C14 NbMn$_{2}$
functional: GGA-PBE
spin moment of niobium: 0.02 Bohr magnetons
spin moment of manganese: 0.96 Bohr magnetons

honeycomb Li$_{2}$IrO$_{3}$
functional: BLYP
spin moment of iridium: 0.00 Bohr magnetons
experiment: ordered moment 0.4 μB (for Ir, 5.9 K, neutron powder diffraction)

Bi12GeO20 (I23), on the r2SCAN+rVV10 structure
functional: r²SCAN
remark: of the electrons alone, at long wavelengths
index of refraction (n): 2.41
birefringence: 0.000
experiment: refractive index 2.55

alpha-Cr$_{2}$O$_{3}$
functional: revPBE
static ε$_{r}$: 15.1
experiment: static permittivity 12 (at 1.75-2 MHz)

GdPdBi (F-43m)
functional: vdW-DF-cx
a-axis lattice constant: 6.680 angstrom
experiment: a = 6.691 Å (300 K, powder X-ray diffraction)

tetragonal KO2 (I4/mmm)
functional: r2SCAN+D4
V/N: 16.6 A^3/atom
experiment: volume 18.16 Å³/atom (diffraction)

L12 Zr$_{3}$Al
functional: r2SCAN+rVV10
V/N: 20.8 A^3/atom
experiment: volume 21.18 Å³/atom (diffraction)

CaV2O6 (C2/m)
functional: B3LYP
remark: it relaxed far from the starting structure
a-axis lattice constant: 10.857 angstrom
unit-cell parameter b: 3.652 angstrom
c-axis lattice parameter: 7.185 angstrom
β: 100.27 degrees
experiment: a = 10.063, b = 3.674, c = 7.04 Å (powder, synchrotron X-ray diffraction, on the paper's own axes)

blue vitriol (CuSO$_{4}$·5H$_{2}$O)
functional: rVV10
spin moment of copper: 0.70 Bohr magnetons

diamond cubic Si (Fd-3m)
functional: PBE0
static ε$_{r}$: 10.9
experiment: static permittivity 11.8 (298 K)

URu2Si2 (I4/mmm, tetragonal)
functional: r2SCAN+rVV10
net magnetization: 0.46 μ_B/atom

monoclinic Bi$_{2}$O$_{3}$, r²SCAN-relaxed geometry
functional: DD-r2SCANH with spin-orbit coupling
computed bandgap energy: 3.52 eV
experiment: band gap 2.8 eV (approximate)

CdCr$_{2}$Se$_{4}$ spinel
functional: revPBE
E$_{f}$: -0.55 eV/atom

delafossite CuFeO$_{2}$
functional: optB86b-vdW
remark: without LO-TO splitting
top zone-centre optical mode: 672 cm-1
experiment: highest zone-centre phonon 692.3 cm⁻¹ (rhombohedral delafossite, single crystal, Raman spectroscopy)

Rb2Cu2TiS4 (P42/mcm), on the r2SCAN structure
functional: r2SCAN0
computed E$_{g}$^dir: 3.92 eV

C15 GdAl$_{2}$
functional: r2SCAN0
B$_{0}$: 83 GPa
experiment: bulk modulus 75.3 GPa

3C-SiC (F-43m)
functional: PBE0
remark: without LO-TO splitting
top zone-centre optical mode: 811 cm-1
experiment: highest zone-centre phonon 797.5 cm⁻¹ (3C (zinc blende), 292 K, FTIR reflectance)

C15 LaRu$_{2}$ (Fd$\bar{3}$m, No. 227)
functional: LAK
net magnetization: 0.70 μ_B/atom

monoclinic NiP2 (C2/c)
functional: rev-vdW-DF2
E$_{f}$: -0.40 eV/atom
experiment: formation enthalpy -129 kJ/mol (powder, thermochemical tables)

calciotantite (CaTa$_{4}$O$_{11}$)
functional: r2SCAN0
a-axis lattice constant: 6.187 angstrom
c-axis lattice parameter: 12.228 angstrom
experiment: a = 6.217, c = 12.271 Å (X-ray diffraction)

CsCl-type CsAu
functional: BEEF-vdW
a-axis lattice constant: 4.492 angstrom
experiment: a = 4.258 Å (single crystal, single-crystal structure refinement)

hexagonal CrH (P63/mmc)
functional: OFR2
E$_{f}$: 0.01 eV/atom
experiment: formation enthalpy -6 kJ/mol (298 to 423 K)

Ni$_{4}$B$_{3}$ (Pnma, No. 62)
functional: vdW-DF2
V/N: 9.0 A^3/atom
experiment: volume 8.36 Å³/atom (diffraction)

spinel Ag$_{2}$MoO$_{4}$
functional: optB86b-vdW
E$_{f}$: -1.25 eV/atom
experiment: formation enthalpy -840.6 kJ/mol (298.15 K)